Simulation summary

We ran TM on a freestanding sheet of CoSeS (P3m1) (1-layer-thick film) and found that its electronic density of states near the Fermi level (within about 0.2 eV) is 0.553 states/eV per atom.
We ran HSE06 hybrid DFT on the (100) surface plane of orthorhombic InAgS2 (film thickness 14.0 Å) and found that its calculated bandgap energy is 1.75 eV. In the lab, bulk InAgS2 (Pna21) shows a band gap of 2.01 eV (10 K, photoluminescence).
We ran r2SCAN meta-GGA on SnZnCu2SeTe3 (Cm) and found that its V/N is 27.2 A^3/atom.
We ran HSE06+D3(BJ) on a freestanding sheet of Sn3Ti2Se10 (C2/m) (2 ML) and found that its calculated bandgap energy is 0.00 eV.
We ran r2SCAN meta-GGA on neutral antisite silicon on the tin sublattice (Si_Sn) in SnSi4 (I-4m2) (supercell of 30 atoms) and found that its mean outward relaxation of the nearest neighbours around the defect is -0.178 Å and its largest host-atom relaxation distance is 0.194 Å.
We ran HSE06 hybrid DFT on nitrogen incorporated on the oxygen sublattice (N_O) (site 2 of 4) in Zr2PbBaO6 (Cm) (1 of 24 replaced) and found that its calculated widest DOS gap near the Fermi level EF is 2.314 eV, its calculated gap between the highest occupied and lowest unoccupied levels is 1.843 eV, its total magnetic moment per cell is 1 μB and its largest atomic spin magnetic moment is 0.717 μB.
When SrHgPb (Cmc21) is calculated with HSE06 hybrid DFT, the electronic density of states near the Fermi level (within about 0.4 eV) is 0.182 states/eV per atom.
We ran optB86b-vdW on the (110) surface plane of AlOsMoLi (F-43m) (film thickness 10.6 Å) (remark: doubtful: it includes the strain energy of another functional's geometry) and found that its surface energy is 2.53 J/m^2.
When Cu3Na2FrP2 (R-3m) is calculated with GGA-PBEsol, the orientationally averaged effective hole mass (harmonic average) is 0.208 m_e.
When Br substituting for F (5-fold site) in K2ZrF6 (C2/c) (1 in 24) is calculated with revM06, the calculated widest DOS gap near the Fermi level EF is 7.891 eV and the calculated gap between the highest occupied and lowest unoccupied levels is 7.891 eV.
We ran optB88-vdW on Co3ZrB2 (R-3m) and found that its electronic density of states near the Fermi level (within about 0.4 eV) is 0.559 states/eV per atom.
When ZnRu2W (Fm-3m) is calculated with vdW-DF3-opt1 (remark: doubtful: it includes the strain energy of another functional's geometry), the ΔEf is -0.11 eV atom⁻¹.